Benchmark for C4H10N10O8P2Zn3 (C2/c)

Volume
- calculated, r2SCAN+rVV10: 9.62 Å³/atom
- experiment: 9.92 Å³/atom (296 K, diffraction)